Calculated properties

HSE06 hybrid DFT run on C₃Si₂ (space group Imma) finished: mean density of states in a window of roughly ±0.2 eV centred on EF = 0.081 states/eV per atom
r2SCAN+rVV10+SOC run on lutetium oxybromide (LuOBr) (space group Pmmn) finished: electron band mass = 0.38 m_e
r2SCAN meta-GGA run on Zr5WZn2 (space group I4/mmm), -3% biaxial strain in the (110) plane finished: out-of-plane strain normal to (110) = 5.349 %
vdW-DF3-opt2 run on C₆Br₄F₈N₂O₆ (space group P1̄) (remark: doubtful) finished: hole effective mass (harmonic mean over directions) = 3.818 m_e
r2SCAN+D3(BJ)-ATM run on Sc4P3S (space group Cmmm), -0.8% biaxial strain in the (100) plane finished: mean atomic volume = 18 Å³ per atom
HSE06 hybrid DFT run on Zn₂SnAs₃ (space group Cc) finished: mean density of states in a window of roughly ±0.4 eV centred on EF = 0.344 states/eV per atom
PET-OMat-S (machine-learned potential) run on orthorhombic perovskite iron(II) titanate (remark: not the ground state) finished: mean atomic volume = 10 Å³ per atom; vs expt.: FeTiO3 (R-3): volume 10.53 Å³/atom (diffraction)
MACE-MPA-0 (machine-learned potential) run on InMn₂Rh₃ (space group P4/mmm), -0.8% strain applied along the [001] axis finished: mean atomic volume = 15 Å³ per atom
TASK run on A15 V₃Ir (remark: doubtful) finished: mean density of states in a window of roughly ±0.2 eV centred on EF = 0.536 states/eV per atom
SevenNet-l3i5 (machine-learned potential) run on TaMo₂Si₂C₅ (space group P3m1) finished: Hill shear modulus = 42.07 GPa, polycrystalline Young's modulus (Hill) = 118.1 GPa, elastic constant C11 = 289.6 GPa, elastic constant C12 = 120.1 GPa, elastic constant C13 = 175.0 GPa, elastic constant C33 = 343.0 GPa
DD-r2SCANH run on Ag₃CuS₂ (space group I4₁/a), (001) in-plane biaxial strain of +1.6% finished: theoretical E_gap = 2.0 eV; vs expt.: Ag3CuS2 (I41/amd): optical gap 1.05 eV (at room temperature, by diffuse reflectance, on a powder)
PBEsol+DMFT run on V₃Fe₄ (space group I4/mmm) finished: maximum dynamically screened moment of a d shell in the paramagnetic state = 1.175 Bohr magnetons, largest instantaneous d-electron local moment = 2.034 Bohr magnetons, quasiparticle mass renormalisation = 2.609
r2SCAN meta-GGA run on Sc₂CuAgO₄ (space group C2/m), at 4.5 gigapascals finished: distance from Cu to its farthest first-shell neighbor = 1.848 Å, volume change = -3.083 %
OFR2 run on FeIr₃ (space group Pm3̄m), +1.5% strain applied along the [110] axis finished: theoretical E_gap = 0.0 eV
r2SCAN meta-GGA run on CuAg5 (space group Cmmm), -3% biaxial strain in the (001) plane (remark: doubtful: the k-mesh, or the interpolation on it, may be too coarse) finished: mean density of states in a window of roughly ±0.2 eV centred on EF = 0.263 states/eV per atom
LAK run on Al₄ZrGeS₁₀ (space group Amm2) (remark: doubtful: it includes the strain energy of another functional's geometry) finished: enthalpy of formation = -1.0 eV per atom
HSE06 hybrid DFT run on Ta₂W₂Ru (space group I4/mmm) finished: bulk modulus = 287 GPa
SevenNet-l3i5+D3(BJ) (machine-learned potential) run on MgTe₂O₅ (space group C2/c) finished: Hill shear modulus = 34.88 GPa, polycrystalline Young's modulus (Hill) = 87.80 GPa, polycrystalline Poisson's ratio ν (Hill average) = 0.259, longitudinal sound velocity vl (polycrystalline) = 4.494 km/s, S-wave velocity of the polycrystalline material = 2.565 km/s, Debye temperature from elastic wave velocities = 351.5 K
mBEEF run on CuCPS (space group R3m) finished: theoretical Eg^dir = 2.162 eV
DFT-LDA run on CrNi3 (space group Pmmm) finished: net spin moment = 0.0 μB per atom
PET-OMat-S (machine-learned potential) run on Rh₇Co (space group Fm3̄m) (remark: not the ground state) finished: mean atomic volume = 14 Å³ per atom
HSE06 hybrid DFT run on Cs₂Au₂SeS₅ (space group C2) finished: theoretical E_gap = 2.9 eV
DFT (PBEsol) run on Hf₃TiBi₂As₂ (space group P3m1) finished: lowest Γ-point phonon frequency excluding acoustic modes (imaginary reported as negative) = 68.18 cm-1
PET-OMat-S (machine-learned potential) run on NiRu (space group Pm3̄m) finished: mean atomic volume = 12 Å³ per atom
r2SCAN meta-GGA run on Fe₆CoPt₂Rh (space group P4mm) (remark: doubtful: it includes the strain energy of another functional's geometry) finished: enthalpy of formation = -0.2 eV per atom
DFT (PBEsol) run on Fe5CoGa2 (space group Pbam) finished: lattice parameter along the a axis = 5.094 Å, b lattice parameter = 10.19 Å, c-axis length = 3.572 Å, ρ_calc = 8.558 g/cm³, mean nearest-neighbour (NN) spacing = 2.507 Å, shortest Fe–X distance (X in the first shell) = 2.511 Å
PBEsol+DMFT run on perovskite Ti₃AlC finished: maximum dynamically screened moment of a d shell in the paramagnetic state = 0.120 Bohr magnetons, largest instantaneous d-electron local moment = 1.601 Bohr magnetons, quasiparticle mass renormalisation = 1.182
PET-MAD-S 1.6 (machine-learned potential) run on SrNbNO2 (space group P4mm) finished: mean atomic volume = 14 Å³ per atom
DFT (PBEsol) run on Hf₆ZnBi₂ (space group P6̄2m) (remark: without LO-TO splitting) finished: top zone-centre optical mode = 258 cm-1
r2SCAN meta-GGA run on VPb2 (space group P6222) (remark: not the ground state) finished: mean density of states in a window of roughly ±0.2 eV centred on EF = 1.119 states/eV per atom, spin polarization near EF = 53.87 %, largest on-site spin moment = 3.175 Bohr magnetons
PET-OMat-S (machine-learned potential) run on Bi₃RuFe₂O₉ (space group C2/m) finished: mean atomic volume = 13 Å³ per atom
HSE12 run on Y₃NbO₇ (space group Pnma) finished: theoretical E_gap = 5.0 eV